First-principles data

- Mg5Pt4Zn4 (space group P-1): r2SCAN a 3.951 Å, lattice parameter b 7.678 Å, c-axis length 7.678 Å
- ordered Mg₀.₂Cd₀.₂Hg₀.₆S (space group R3m, No. 160), Se dopant on a S site (Se_S) (next to 1 Cd and 3 Hg), 1 in 20: r2SCAN a 4.161 Å, c-axis length 50.76 Å, average nearest-neighbor distance at the 4-coordinate dopant site 2.642 Å, atomic volume change ΔΩ/Ω0 0.659 %
- MnBiVO5 (space group P-1): HSE06 a 5.395 Å, lattice parameter b 6.952 Å, c-axis length 7.038 Å; vs measured: a = 6.912, b = 6.991, c = 5.354 Å (X-ray diffraction, on the paper's own axes)
- chalcopyrite AlCuTe₂, Pt dopant on an Al site (Pt_Al), 1 in 10: r2SCAN a 6.058 Å, c-axis length 11.87 Å, average nearest-neighbor distance at the 4-coordinate dopant site 2.609 Å, atomic volume change ΔΩ/Ω0 -0.620 %
- CaHCl₂ (space group P1̄, No. 2), Te dopant on a Cl site (Te_Cl) (site 1 of 2), 1 in 20: HSE06 a 4.131 Å, lattice parameter b 7.185 Å, c-axis length 9.932 Å, average nearest-neighbor distance at the 3-coordinate dopant site 3.248 Å, atomic volume change ΔΩ/Ω0 6.137 %
- β-Mg₂Si, Se dopant on a Si site (Se_Si), 1 in 16: r2SCAN a 6.346 Å, average nearest-neighbor distance at the 8-coordinate dopant site 2.888 Å, atomic volume change ΔΩ/Ω0 0.390 %
- AlB₃PSb₃ (space group Pm, No. 6): r2SCAN a 6.070 Å, lattice parameter b 3.550 Å, c-axis length 7.130 Å, ρ 4.925 g/cm3, average distance from each atom to its closest neighbor 2.180 Å, mean separation ⟨d⟩ between antimony and its 4 closest neighbors 2.463 Å
- ThAsS (space group P4/nmm, No. 129): r2SCAN a 4.036 Å, c-axis length 8.332 Å
- Ta-W compound TaW₃ (space group P4/mmm, No. 123), Sc dopant on a Ta site (Sc_Ta), 1 in 8: r2SCAN a 4.520 Å, c-axis length 3.198 Å, average nearest-neighbor distance at the 8-coordinate dopant site 2.795 Å, atomic volume change ΔΩ/Ω0 0.155 %
- CoAsO₄ (space group Imma, No. 74), Ge dopant on an As site (Ge_As), 1 in 4: r2SCAN a 5.630 Å, lattice parameter b 5.596 Å, c-axis length 7.946 Å, average nearest-neighbor distance at the 6-coordinate dopant site 1.911 Å, atomic volume change ΔΩ/Ω0 0.186 %
- FeZn6 (space group Fm-3m), Co substituting for Fe, 1 in 4: PBEsol a 7.335 Å, average nearest-neighbor distance at the 12-coordinate dopant site 2.594 Å, atomic volume change ΔΩ/Ω0 0.095 %
- La-Pt-Ag compound La₃Pt₇Ag₂ (space group C2/m, No. 12): r2SCAN a 9.570 Å, lattice parameter b 5.525 Å, c-axis length 9.506 Å
- stannite HgCu₂SiTe₄ (space group I4̄2m, No. 121), S dopant on a Te site (S_Te), 1 in 16: r2SCAN a 6.121 Å, c-axis length 11.71 Å, average nearest-neighbor distance at the 4-coordinate dopant site 2.420 Å, atomic volume change ΔΩ/Ω0 -2.067 %
- SnPd₇P₂Te₂ (space group I4/mmm, No. 139): r2SCAN a 3.942 Å, c-axis length 28.71 Å
- Sc3GeS2, (001) film, about 11 Å thick ({110} on the underlying cubic axes): PBEsol a 3.707 Å, lattice parameter b 5.256 Å, average distance from each atom to its closest neighbor 2.581 Å, thickness between the outermost atoms 9.401 Å
- CoLi₂GeS₄ (space group Pc, No. 7), Al dopant on a Co site (Al_Co), 1 in 4: r2SCAN a 6.199 Å, lattice parameter b 6.510 Å, c-axis length 9.996 Å, average nearest-neighbor distance at the 4-coordinate dopant site 2.269 Å, atomic volume change ΔΩ/Ω0 0.057 %
- Sr-Ag-Al compound SrAg₂Al₃ (space group P6/mmm, No. 191): r2SCAN a 5.627 Å, c-axis length 4.414 Å
- NbW₂Ge₂Si₄ (space group Fmm2, No. 42): r2SCAN a 4.629 Å, lattice parameter b 8.037 Å, c-axis length 13.87 Å, ρ 9.247 g/cm3, average distance from each atom to its closest neighbor 2.641 Å, mean separation ⟨d⟩ between niobium and its 10 closest neighbors 2.671 Å
- ordered TiPtGe₀.₂₅Si₀.₇₅ (space group I4̄2m, No. 121): r2SCAN a 5.887 Å, c-axis length 11.77 Å
- Ni-Au compound NiAu₄ (space group I4/m, No. 87): r2SCAN a 6.420 Å, c-axis length 3.928 Å, ρ 17.37 g/cm3, average distance from each atom to its closest neighbor 2.796 Å, shortest interatomic contact 2.796 Å
- Ta-In compound Ta₃In (space group Pm3̄n, No. 223), Ag dopant on an In site (Ag_In), 1 in 8: r2SCAN a 5.287 Å, average nearest-neighbor distance at the 12-coordinate dopant site 2.952 Å, atomic volume change ΔΩ/Ω0 -0.619 %
- Rh₅Sc₂B₂Si (space group P4/mbm, No. 127), Al dopant on a B site (Al_B), 1 in 8: r2SCAN a 9.140 Å, c-axis length 3.148 Å, average nearest-neighbor distance at the 6-coordinate dopant site 2.377 Å, atomic volume change ΔΩ/Ω0 2.156 %
- CaGe2O5 (space group P-1), C substituting for O (site 1 of 5), 1 in 20: HSE06 a 5.493 Å, lattice parameter b 5.543 Å, c-axis length 7.003 Å, average nearest-neighbor distance at the 2-coordinate dopant site 1.918 Å, atomic volume change ΔΩ/Ω0 2.235 %
- Ru₂Si (ruthenium silicide) (space group Pnma, No. 62), Pb dopant on a Ru site (Pb_Ru) (site 1 of 2), 12.5% Pb: r2SCAN a 5.504 Å, lattice parameter b 3.873 Å, c-axis length 8.098 Å, average nearest-neighbor distance at the 13-coordinate dopant site 2.968 Å, atomic volume change ΔΩ/Ω0 10.07 %